First-principles data

Experiment gives TiO2 (P42/mnm) an ionisation energy of 7.57 eV (single crystal, (001) face, UPS work function plus XPS valence-band edge). DFT (PBE) predicts that the (100) surface of rutile (titanium(IV) oxide) (13.9 Å film) has an ionization potential (IP) of 7.6 eV.
RPBE gives the Sn2PbSeTe2(11-20) surface in P3m1 (8.8 Å film) an ionization potential (IP) of 4.4 eV.